Calculations on trigonal magnesium orthogermanate (Mg₂GeO₄) in No. 164 (+1% biaxial strain in the (0001) plane) with DFT-PBE yield a lowest zone-center optical phonon frequency (negative if imaginary) of 126.0 cm-1, a one-third of the trace of the high-frequency dielectric tensor of 3.140, an isotropically averaged refractive index n(λ → ∞) of 1.772 and a birefringence Δn (ne − no) of 0.068. Measurements on unstrained Mg2GeO4 (Fd-3m) find a refractive index of 1.769 (powder, at 589 nm, grain immersion in white light).
With HSE06@PBE, we obtain for orthorhombic zinc indium selenide (ZnIn₂Se₄) in No. 42 a calculated energy band gap of 1.70 eV. Experiment gives ZnIn2Se4 (phase not stated) a band gap of 1.82 eV (single crystal, photoelectric measurements).
With DFT-PBEsol, we obtain for trigonal InGa₃Al₂Sb₆ in No. 156 an atomic volume of 29.7 Å3/atom.
Calculations on cubic MoCo₂ in No. 227 (on the lattice of NbCo2) with DFT-PBEsol yield a mean NN distance of 2.481 Å and an average of the 16 shortest interatomic distances from the Mo site of 2.782 Å.
Calculations on triclinic RbKAs₂F₁₂ in No. 2 (-1.6% biaxial strain in the (001) plane) with HSE06@PBE yield a calculated minimum vertical band gap of 7.813 eV.
Calculations on tetragonal Rb₂Ge₂Cl₃Br₃ in No. 115 with PET-OMAD-S (machine-learned potential) yield an atomic volume of 30.0 Å3/atom.
Calculations on tetragonal BaTiO3 in P4mm (on the lattice of PbTiO3) with DFT-PBE (remark: doubtful: it relaxed to a cell whose proportions differ from the given one's by over 8%) yield a calculated energy band gap of 1.79 eV. Experiment gives unstrained BaTiO3 (P4mm) a band gap of 3.1 eV (powder, diffuse reflectance).
With HSE06@PBE, we obtain for a sheet of Sb2S3 (+4.8% uniaxial strain along a shortest lattice vector) a calculated energy band gap of 0.84 eV.
With PET-OMAD-S (machine-learned potential), we obtain for monoclinic ZnC₂Se₂ in No. 7 an atomic volume of 15.1 Å3/atom.
Calculations on Mn3Ni9Ga4 in P4/mmm with DFT-PBE yield a density of electronic states g(E) within roughly 0.4 eV on either side of the Fermi level of 0.605 states/eV per atom, a spin polarization near the Fermi level of -18.42 % and a maximum atom-resolved spin moment of 3.383 μ_B.
With rev-vdW-DF2, we obtain for InB2N3 in P63/mmc an enthalpy of formation of 0.98 eV atom⁻¹.
With DFT-PBEsol, we obtain for CsCl-type HfCo (remark: not the ground state; doubtful) a magnetic moment per atom of 0.36 μB/atom.
Calculations on rhombohedral GeSi₄C₅ in No. 160 with PET-MAD-S 1.6 (machine-learned potential) yield an elastic stiffness c44 of 150.8 GPa, a Voigt-Reuss-Hill Poisson ratio ν_VRH of 0.170, a Vickers hardness HV from an empirical formula of 25.86 GPa, a polycrystalline longitudinal sound velocity of 10.63 km s⁻¹, an isotropic aggregate VS of 6.700 km s⁻¹ and a θD^el of 997.4 K.
Calculations on Sr3Nb2SnO9 in P-3m1 with WC yield an atomic volume of 13.3 Å3/atom.
Calculations on CoAl in R-3m with DFT-PBEsol yield an atomic volume of 11.9 Å3/atom.
With DFT-PBEsol, we obtain for cubic ScAl₂ in No. 227 (on the lattice of ScCo2) a density of electronic states g(E) within roughly 0.2 eV on either side of the Fermi level of 0.573 states/eV per atom.